Calculated properties

Q: What does DD-r2SCANH give for Mg2CdZn3O6 (P3m1) (-0.8% biaxial strain in the (10-10) plane)?
A: The calculated smallest valence-to-conduction band gap at the same k-point is 4.062 eV.

Q: What does r2SCAN give for MgZn3S3Se (R3m)?
A: The calculated smallest valence-to-conduction band gap at the same k-point is 2.623 eV.

Task: estimate the r2SCAN result for CsRbInGaO4 (I-4) (at 6 GPa).
Answer: calculated smallest valence-to-conduction band gap at the same k-point 3.213 eV

Task: estimate the BLYP result for zinc-blende BeS (F-43m) (-2% biaxial strain in the (110) plane).
Answer: calculated smallest valence-to-conduction band gap at the same k-point 5.486 eV

Task: estimate the r2SCAN+D3(BJ) result for BiIn2ScTe6 (Cm).
Answer: calculated smallest valence-to-conduction band gap at the same k-point 0.916 eV

Task: estimate the r2SCAN result for Cd2SeTe (R3m) (-1% uniaxial strain along [0001]).
Answer: calculated smallest valence-to-conduction band gap at the same k-point 0.670 eV

Task: estimate the r2SCAN result for InGa2Al3Sb6 (P3m1) (-2% biaxial strain in the (11-20) plane).
Answer: calculated smallest valence-to-conduction band gap at the same k-point 0.334 eV

Task: estimate the PBEsol+D3 result for LaFBr2 (P6_3/mmc).
Answer: calculated smallest valence-to-conduction band gap at the same k-point 3.472 eV

Q: What does PBEsol give for Al3B2As5 (Imm2) (-3% biaxial strain in the (100) plane)?
A: The calculated smallest valence-to-conduction band gap at the same k-point is 0.551 eV.

Q: What does HSE06 give for LiYS2 (P4/mmm)?
A: The calculated smallest valence-to-conduction band gap at the same k-point is 1.358 eV.

Experimentally, unstrained WSe2 (P63/mmc) has a smallest direct gap of 1.62 eV (spectroscopic ellipsometry).
Task: estimate the r2SCAN+D3(BJ) result for 2H-WSe2 (-1% uniaxial strain along [11-20]).
Answer: calculated smallest valence-to-conduction band gap at the same k-point 1.661 eV

Q: What does HSE06 give for MgPb2SnS4 (C2/m) (at 3 GPa)?
A: The calculated smallest valence-to-conduction band gap at the same k-point is 1.097 eV.

Q: What does r2SCANh give for NaMgP (R-3m)?
A: The calculated smallest valence-to-conduction band gap at the same k-point is 2.697 eV.

Q: What does PBEsol give for Pb3ZnSeTe3 (Pm) (remark: doubtful: the gap is so narrow that the bands may be crossed or inverted)?
A: The calculated smallest valence-to-conduction band gap at the same k-point is 0.924 eV.

Task: estimate the ωB97X result for RbCa2Cl5 (Immm) (at 3 GPa).
Answer: calculated smallest valence-to-conduction band gap at the same k-point 11.42 eV

Task: estimate the r2SCAN+rVV10 result for In2Ga2AlP5 (I-4m2).
Answer: calculated smallest valence-to-conduction band gap at the same k-point 1.783 eV

Q: What does evGW0@r2SCAN give for stannite Cu2HgSiTe4?
A: The calculated smallest valence-to-conduction band gap at the same k-point is 0.520 eV.

Task: estimate the EV93 result for Ba3SrTa2O9 (P-3m1) (+1% biaxial strain in the (0001) plane).
Answer: calculated smallest valence-to-conduction band gap at the same k-point 3.746 eV

As measured, unstrained InSe (P-6m2) has a band gap of 1.31 eV (4 K, near-band-edge photoluminescence peak).
Q: What does HSE06+D3(BJ) give for ε-InSe (P-6m2) (+1.2% biaxial strain in the (0001) plane)?
A: The calculated smallest valence-to-conduction band gap at the same k-point is 0.916 eV.

When unstrained GeBi4Te7 (P-3m1) is measured, the band gap is 0.22 eV (0 K).
Task: estimate the HSE06 result for GeBi4Te7 (P-3m1) (-1% biaxial strain in the (0001) plane).
Answer: calculated smallest valence-to-conduction band gap at the same k-point 1.030 eV

Q: What does rMGGAC give for BaCdH2O2At2 (Cm)?
A: The calculated smallest valence-to-conduction band gap at the same k-point is 3.099 eV.

Task: estimate the HSE06 result for Rb2Zn2OSe2 (C2/m) (+2% uniaxial strain along [100], other dimensions held).
Answer: calculated smallest valence-to-conduction band gap at the same k-point 2.905 eV

Q: What does HSE06 give for TiSi2C3 (P3m1) (at 10 GPa)?
A: The calculated smallest valence-to-conduction band gap at the same k-point is 2.017 eV.

Task: estimate the TPSSh result for RbCdAs (P4/nmm).
Answer: calculated smallest valence-to-conduction band gap at the same k-point 0.908 eV